crystal & symmetry & system & method & remark & result & expt. \\
\hline
calcite-type AlBO3 & R-3c & +1.5% biaxial strain in the (0001) plane & HSE06@PBE & - & calculated minimum vertical band gap 8.030 eV & - \\
AgNO$_{3}$ & R3m, no. 160 & - & rSCAN & - & calculated minimum vertical band gap 2.736 eV & - \\
Ba2LaTaO6 & C2/m & - & MACE-MPA-0 (machine-learned potential) & - & bulk elastic modulus 124 GPa & - \\
Nb$_{2}$O$_{5}$ & Pbam, no. 55 & at 10 GPa & DFT (PBE) & - & calculated minimum vertical band gap 1.798 eV & Nb2O5 (orthorhombic, Pbam) at ambient pressure: band gap = 3.5 eV \\
D019 Ti$_{3}$Ga & P6$_{3}$/mmc, no. 194 & - & revPBE & doubtful & DOS within ~0.2 eV of E$_{F}$ 0.741 states/eV per atom & - \\
ZrCr$_{2}$N$_{3}$ & I4/mmm, no. 139 & - & DFT (PBEsol) & not the ground state & ΔE$_{f}$ -0.9 eV per atom & - \\
simple cubic Si & - & biaxially strained by -2% in the (111) plane & r²SCAN+D3(BJ) & - & DOS within ~0.2 eV of E$_{F}$ 0.370 states/eV per atom; average band velocity magnitude at E$_{F}$ 13.91 10⁵ m/s; ΔE vs. the undeformed cell 4.493 meV per atom; mean in-plane normal stress in the tension-positive convention -1.178 GPa & - \\
Ba$_{2}$ZrRuO$_{6}$ & Fm-3m, no. 225 & - & WC & - & DOS within ~0.2 eV of E$_{F}$ 0.253 states/eV per atom; spin polarization near E$_{F}$ -91.86 %; maximum local spin moment 1.216 Bohr magnetons & - \\
Hf$_{3}$SnO$_{8}$ & Amm2, no. 38 & - & PET-MAD-S 1.6+D3(BJ) (machine-learned potential) & - & volume 11 A^3/atom & - \\
HfZr2TiO8 & Pm & -0.5% biaxial strain in the (010) plane & DFT (PBE) & - & calculated band gap E$_{g}$ 3.0 eV & - \\
Ti$_{3}$AlN & Pm-3m, no. 221 & biaxially strained by -0.75% in the (001) plane & DFT (PBEsol) & - & ΔE vs. the undeformed cell 0.739 meV per atom; mean in-plane normal stress in the tension-positive convention -1.282 GPa & - \\
AlGaO$_{3}$ & R3c, no. 161 & +1% [0001] uniaxial strain & HSE06@PBE & - & calculated band gap E$_{g}$ 5.6 eV & AlGaO3 (alloy, R-3c): band gap = 6.45 eV (film, XPS energy-loss onset) \\
B3 AlP & - & - & PBE+SOC & - & calculated band gap E$_{g}$ 1.6 eV & band gap = 2.45 eV (300 K) \\
Hf3S5Se & - & sheet, +1.5% biaxial strain in its plane & PET-OMAD-S+D3(BJ) (machine-learned potential) & without LO-TO splitting & maximum zone-center phonon frequency (no LO-TO splitting) 308 cm-1 & - \\
ZrSiC$_{2}$ & R3m, no. 160 & - & r2SCAN meta-GGA & - & reciprocal of the direction-averaged inverse hole effective mass 0.819 m0 & - \\
ZrTi6N7 & C2/m & - & DFT (PBEsol) & - & DOS within ~0.4 eV of E$_{F}$ 0.404 states/eV per atom & - \\